Computed values

PBEsol predicts that HfZr2TiO8 (C222) (-3% biaxial strain in the (001) plane, other dimensions held) (remark: doubtful) has a hole effective mass m_h* harmonically averaged over directions of 2.395 m_0.

Experiment gives unstrained FePt (P4/mmm) a net moment of 1.7 μB/atom. PBE gives L10 FePt (P4/mmm) (+0.5% biaxial strain in the (001) plane) a net magnetization of 1.66 μ_B/atom.

PBE gives PbAs2S4 (Pnma) an electron effective mass m* of 0.26 m_0.

r²SCAN predicts that TiTaAl2 (C2/m) (-1.5% strain applied along the [010] axis) has a calculated electronic band gap of 0.00 eV.

PBE+D3(BJ) gives Ga3B3N5Sb (P3m1) a DOS within ~0.4 eV of E_F of 0.093 states/eV per atom.

In the lab, MoN (phase not stated) shows a formation enthalpy of -70 kJ/mol. PET-OMat-S (machine-learned potential) gives NiAs-type MoN (P63/mmc) a heat of formation of -0.49 eV per atom.

PBEsol gives NaLaScNbO6 (C2/m) a calculated minimum direct band gap of 3.064 eV.

PBE predicts that MoWRu4Co2 (P-6m2) has a net magnetization of 0.38 μ_B/atom.

PET-OMat-S (machine-learned potential) predicts that gamma-TiCu (P4/nmm) (+1.5% biaxial strain in the (110) plane) has an energy relative to the unstrained structure of 4.474 meV atom⁻¹ and an average in-plane stress (tensile positive) of 3.256 GPa.

PET-OMat-S (machine-learned potential) gives W2N (P-31m) (-2% equibiaxial strain in (0001)) an energy relative to the unstrained structure of 10.49 meV atom⁻¹ and an average in-plane stress (tensile positive) of -7.322 GPa.

r²SCAN predicts that Be5CoO6 (Cm) (remark: not the ground state) has a maximum atom-resolved spin moment of 2.319 Bohr magnetons.

PBEsol predicts that NbTaMo2 (Fm-3m) (-1% equibiaxial strain in (001)) has a DOS within ~0.2 eV of E_F of 0.576 states/eV per atom, an energy relative to the unstrained structure of 4.972 meV atom⁻¹ and an average in-plane stress (tensile positive) of -4.574 GPa.

PBEsol predicts that Zr3Mo3GaSn (R3) (pressure: 3 GPa) has an a of 7.385 Å, a c of 8.931 Å, a crystallographic density D_x of 8.857 g/cm^3, an average nearest-neighbor distance of 2.627 Å, a distance from tin to the closest atom in its first coordination shell of 2.870 Å and a largest Sn–ligand distance in the first coordination shell of 2.982 Å.

PBE predicts that VH (Fm-3m) (constrained to the CoH lattice) (remark: without LO-TO splitting) has a highest Γ-point phonon frequency of 1335 cm-1.

PBE gives SnSi3O8 (Fmm2) (pressure: 2 GPa) (remark: doubtful) a hole effective mass m_h* harmonically averaged over directions of 2.031 m_0.

PBEsol gives a sheet of CrOCl a heat of formation of -1.61 eV per atom.